Simulation summary

[RPBE] Pb5S4Se (I4/mmm) (remark: doubtful: it includes the strain energy of another functional's geometry): formation energy = -0.45 eV/atom
[r2SCAN+D3(BJ)] TiSn2S3Se3 (R3), sheet, 2 layers: mean distance to the nearest neighbour = 2.527 Å, height between the outermost atoms = 9.016 Å, mean spacing of the layers = 6.064 Å
[PBEsol] Ge₃Si₃N₈ (Pm): lattice constant a = 7.855 Å, lattice constant b = 3.006 Å, lattice constant c = 7.858 Å, β of the conventional cell = 119.6 °
[r²SCAN] TiSi2-type TiGe₂(001) slab, 11.0 Å thick film (remark: doubtful: it includes the strain energy of another functional's geometry): surface energy = 1.68 J/m2
[PBEsol] Zn2Al3 (Immm): computed band gap = 0.00 eV
[PBE] Hf2CuAl3 (R-3m), Zn substituting for Al, 1 in 12: density of states within about 0.4 eV of the Fermi level = 0.719 states/eV per atom
[vdW-DF] Ir₂ZnB₂(101) slab (I4/mmm), 5.8 Å thick film: work function = 4.10 eV
[r²SCAN] FeAl2O4 (Fd-3m), Au substituting for Fe, 1 in 4 (remark: doubtful): density of states within about 0.4 eV of the Fermi level = 0.159 states/eV per atom, spin polarisation near the Fermi level = -22.51 %
[PBE] CoNiB2 (Pmc21): lowest optical phonon at the zone centre (negative if imaginary) = 183.4 cm⁻¹
[r²SCAN] Ge₂Al₂S₅ (P-3m1), isolated sheet, layer number N = 1 (remark: doubtful: the gap is so narrow that the bands may be crossed or inverted): computed smallest direct gap = 1.249 eV
[SevenNet-0 (machine-learned potential)] MgCuO₂(001) slab (I4₁/amd), 9.1 Å thick film: surface energy = 0.33 J/m2
[rSCAN] Sb₂Cl₃I₃ (P31m), isolated sheet, 2-layer slab (remark: doubtful): ionization potential = 7.22 eV
[rev-vdW-DF2] tungstenite (WS₂) (P6₃/mmc): computed smallest direct gap = 1.794 eV [measured: smallest direct gap = 2.0 eV (300 K, A exciton transition energy, exciton binding not added)]
[PBE] ZrTiN₂ (R-3m), neutral vacancy on the Zr sublattice, periodic cell with 28 atoms: density of states within about 0.4 eV of the Fermi level = 0.304 states/eV per atom
[PBE+D3] rutile MgF₂, neutral vacancy on the Mg sublattice, +1.5% biaxial (001) strain, 24-atom supercell, Mg-rich conditions (remark: doubtful: it includes the strain energy of another functional's geometry): formation energy = 12.87 eV
[PBEsol] FeRh₂Ni(11-20) slab (P-6m2), 7.8 Å thick film (remark: doubtful): density of states within about 0.2 eV of the Fermi level = 1.961 states/eV per atom
[PBE] Ti₃Co₃Ge₂Si (P3), neutral vacancy on the Ge sublattice (next to 3 Co and 6 Ti), periodic cell with 27 atoms: density of states within about 0.4 eV of the Fermi level = 0.713 states/eV per atom
[PBEsol] HfTa2C3 (P-3m1): lattice constant a = 3.171 Å, lattice constant c = 15.60 Å
[WC] HfZr₂N₃ (P-3m1), Sn atom occupying a Hf lattice site, substituted fraction x = 1/4: density of states within about 0.4 eV of the Fermi level = 0.320 states/eV per atom
[HSE06@PBE] Tl₃AsSe₃(11-20) slab (R3m), 14.7 Å thick film: electron affinity = 3.62 eV
[PBE] Mg₂SSe(11-20) slab (P3m1), 4.1 Å thick film: surface energy = 0.38 J/m2
[PBEsol] Ta6AsP5 (P-62m): volume = 15.7 Å³/atom
[PBE] NaMo₃Se₃ (P6₃/m): lattice constant a = 8.827 Å, lattice constant c = 4.505 Å, density = 5.985 g/cm³, mean distance to the nearest neighbour = 2.720 Å, shortest distance between two atoms = 2.628 Å [measured: a = 8.65 Å]
[PBEsol] CsHClF (Ima2), S atom occupying a Cl lattice site, substituted fraction x = 1/8: substitution energy = 3.20 eV
[PBEsol] SrCo₂P₂ (I4/mmm), neutral vacancy on the Co sublattice, periodic cell with 25 atoms: spin polarisation near the Fermi level = 6.61 %, net spin moment of the cell = 1.598 μB, largest spin moment on one atom = 0.279 μB
[rigid-ion Morse (force field)] MnNiTi₂O₆ (R3) (remark: not the ground state): volume = 10.5 Å³/atom
[PBE] R8 Ge (R-3): volume = 21.6 Å³/atom [measured: Ge (Fd-3m): volume = 22.63 Å³/atom (diffraction)]
[PBE] CsCl-type VMn: density of states within about 0.2 eV of the Fermi level = 0.340 states/eV per atom, mean Fermi velocity = 5.282 10⁵ m/s
[PBE] InBAs₂(11-20) slab (P3m1), 5.6 Å thick film: work function = 4.73 eV
[r²SCAN] NaLiAu2Ge2 (Imm2), neutral Na vacancy, 24-atom cell, from the pure elements (remark: doubtful: it includes the strain energy of another functional's geometry): formation energy = 1.77 eV
[HSE06@PBE] SrH₂(311) slab (Fm-3m), 10.6 Å thick film: ionization potential = 4.55 eV
[PBEsol] Al₄AsP₃O₁₆ (I-4): computed band gap = 4.99 eV